Computed values

formula; space group; theory; volume per atom [Å³ per atom]; lab value
orthorhombic Rb2MoS4; Pnma; r2SCAN+rVV10; 29.5; volume 30.18 Å³/atom (293 K, diffraction)
t-Se; -; r2SCAN+rVV10; 26.9; volume 26.10 Å³/atom (diffraction)
orthorhombic Tc2FeAl3; Pmmm; r²SCAN; 13.8; -
orthorhombic Fe2Co3Si; Cmmm; r²SCAN; 11.2; -